{"formula": "WHfSnS6", "sg": "No. 156", "xc": "rMS-RPBEl", "DOS within ~0.2 eV of EF [states/eV per atom]": 0.195}
{"formula": "Bi", "sg": "Pnma", "case": "started as P21/m", "xc": "SCAN+rVV10", "remark": "doubtful", "volume [Å3/atom]": 33.3, "experiment": "Bi (R-3m): volume 34.99 Å³/atom (4 K, diffraction)"}
{"formula": "Co2ZrP2", "sg": "No. 139", "xc": "DFT-HSE06", "calculated band gap [eV]": 0.00}
{"formula": "C10ZnMn2O10", "sg": "No. 2", "xc": "CAM-B3LYP", "calculated Eg^dir [eV]": 7.231}
{"formula": "Au4CaP2", "sg": "No. 166", "xc": "PET-MAD-S 1.6 (machine-learned potential)", "remark": "without LO-TO splitting", "top zone-centre optical mode [cm^-1]": 224}
{"formula": "Ga3In2P4Sb", "sg": "No. 8", "xc": "PET-MAD-S 1.6 (machine-learned potential)", "volume [Å3/atom]": 23.8}
{"formula": "Ga4ZnCd3Sr2", "sg": "No. 115", "xc": "DFT-PBEsol", "lowest Γ-point phonon frequency excluding acoustic modes (imaginary reported as negative) [cm^-1]": 32.47}
{"formula": "NaRbFrSb", "sg": "No. 164", "xc": "TASK", "electron effective mass [m_e]": 0.25}
{"formula": "CoCr3Mn", "sg": "No. 107", "xc": "DFT-PBEsol", "volume [Å3/atom]": 11.0}
{"formula": "Pt2TaS3Se3", "sg": "No. 156", "xc": "r2SCAN+rVV10", "remark": "doubtful: it includes the strain energy of another functional's geometry", "heat of formation [eV/atom]": -0.65}
{"formula": "Ga5Mn2Ti", "sg": "No. 139", "xc": "DFT-r2SCAN", "heat of formation [eV/atom]": -0.32}
{"formula": "Nb2Mn", "sg": "I4/mmm", "xc": "PET-OMat-S (machine-learned potential)", "remark": "without LO-TO splitting", "top zone-centre optical mode [cm^-1]": 241}